Task: estimate the PBEsol result for Ca2N (space group R-3m, no. 166) (under 3 GPa).
Answer: volume 21.5 Å³ per atom
Experiment gives Ca2N (R-3m) at ambient pressure a volume of 24.02 Å³/atom (298 K, diffraction).